Simulation summary

According to PBE, Pb3CaSe2S2 [P4/mmm] (remark: doubtful: the gap is so narrow that the bands may be crossed or inverted) has a computed Eg^dir of 0.137 eV.
According to GW (G0W0@PBE), AlGa2As3 [P3m1] (-2.4% biaxial strain in the (10-10) plane, other dimensions held) has a computed band-gap energy of 1.49 eV.
According to LDA, Ba3SrTa2O9 [P-3m1] (-4.5% biaxial strain in the (0001) plane) has a lattice strain Δd/d0 of the (0001) planes of 6.076 %.
According to PBEsol, ZrCoBi [F-43m] (-1% uniaxial strain along [001]) (remark: without LO-TO splitting) has a highest optical phonon frequency at Γ of 227 cm-1.
According to PBE, ordered NaTa0.5Nb0.5O3 [R3] (+0.75% biaxial strain in the (0001) plane) has a lattice strain Δd/d0 of the (0001) planes of -0.412 %.
At the PBEsol level, zincblende GaSb [F-43m] (remark: without LO-TO splitting) shows a highest optical phonon frequency at Γ of 219 cm-1. In the lab, it shows a highest zone-centre phonon of 225.6 cm⁻¹ (zinc blende, Raman scattering).
According to PBEsol, Pb8ZnPd [C222] (+1.6% biaxial strain in the (010) plane) has a mean atomic volume of 27.7 A^3/atom.
According to HSE06@PBE, MgSnO2 [P4mm] has a computed Eg^dir of 2.787 eV.
According to PBE, Co2Si [Fm-3m] has a mean atomic volume of 12.2 A^3/atom. When Co2Si (Pnma) is measured, the volume is 10.89 Å³/atom (diffraction).
At the Stillinger-Weber (force field) level, ordered Cd0.75Zn0.25Te0.5Se0.5 [Cmm2] (-0.75% uniaxial strain along [010]) shows a strain energy of 0.355 meV atom⁻¹ and a σ (uniaxial, tension positive) of -0.515 GPa.
At the PBE level, BaCaTi2O6 [Imm2] (-3% uniaxial strain along [100]) (remark: doubtful) shows a maximum first-shell Ti–neighbour separation r_max of 2.146 Å.
At the PBEsol level, Al3GaIn2P3As3 [Cm] shows a mean atomic volume of 23.2 A^3/atom.